DFT results

- Sr₃CoMn₂O₉ (C2/m): r2SCAN+U magnetic moment 0.73 μB/atom
- C₃₅H₂₄Cu₂N₂O₁₄ (P1̄): r2SCAN+rVV10 magnetic moment 0.00 μB/atom
- FeNi6Al3 (P21/m): r²SCAN magnetic moment 0.46 μB/atom
- Cs₃CeAc₂O₆ (C2/m): r2SCAN+U magnetic moment 0.08 μB/atom
- NiPt (P2): r²SCAN magnetic moment 0.60 μB/atom; vs lab value: Ni0.5Pt0.5 (alloy, Fm-3m): saturation moment per atom 0.22 μB (average moment per atom)
- Tl₃Cr₂UTe₆ (C2/m): r2SCAN+rVV10 magnetic moment 0.75 μB/atom
- Na2PaSnSe4 (P2/m): r2SCAN+rVV10 magnetic moment 0.12 μB/atom
- Sc3Zn2Ga (P-3m1): r²SCAN magnetic moment 0.00 μB/atom
- Y₁₀In₃Sn₃ (P6̄2m): r²SCAN magnetic moment 0.04 μB/atom
- CoIrZnAl (F-43m): r²SCAN magnetic moment 0.00 μB/atom
- Ti₂RhPd (I4/mmm): r²SCAN magnetic moment 0.00 μB/atom
- Na₂CuSi₄O₁₀ (P1̄): r²SCAN magnetic moment 0.00 μB/atom
- europium trifluoride (P3̄m1): r²SCAN magnetic moment 1.50 μB/atom
- Cu₂PtO₅ (C2/c): r2SCAN+U magnetic moment 0.00 μB/atom
- Y2Co3Ge (P63/mmc): r²SCAN magnetic moment 0.59 μB/atom
- Fr₂UF₇ (C2/c): r2SCAN+U magnetic moment 0.00 μB/atom
- Gd(OH)3 (P63/m): r²SCAN magnetic moment 0.00 μB/atom; vs lab value: saturation moment per atom 0.9986 μB (powder, in a saturating field, 2 K, SQUID magnetisation)
- K3NpPu2O9 (Cm): r2SCAN+U magnetic moment 0.00 μB/atom
- Na₃Ba₂UO₆ (C2/m): r2SCAN+U magnetic moment 0.08 μB/atom
- La₂CrIr₃As₄ (P4̄m2): r²SCAN magnetic moment 0.00 μB/atom
- CoTa₄Te₄ (Pbam): r2SCAN+rVV10 magnetic moment 0.00 μB/atom
- Mn₃Al₉Ge (P6₃/mmc): r²SCAN magnetic moment 0.00 μB/atom
- Zr₃Ni₁₂In (P4/mmm): r²SCAN magnetic moment 0.00 μB/atom
- RbCdBe2F8 (C2/m): r²SCAN magnetic moment 0.08 μB/atom
- NiV₅S₈ (F4̄3m): r²SCAN magnetic moment 0.64 μB/atom
- Ba₆PdAs₂N (P2₁/c): r2SCAN+rVV10 magnetic moment 0.10 μB/atom
- HfCrGe (P6̄2m): r²SCAN magnetic moment 0.68 μB/atom
- WFe₂B (Cmcm): r²SCAN magnetic moment 0.00 μB/atom
- Sc₂CrAgC (P4/mmm): r²SCAN magnetic moment 0.49 μB/atom
- YFe₃CoB (P6/mmm): r²SCAN magnetic moment 0.00 μB/atom; vs lab value: saturation moment per atom 1.02 μB
- Cs₂WF₆ (P3̄m1): r2SCAN+U magnetic moment 0.22 μB/atom
- CuMgGeO4 (Imma): r²SCAN magnetic moment 0.14 μB/atom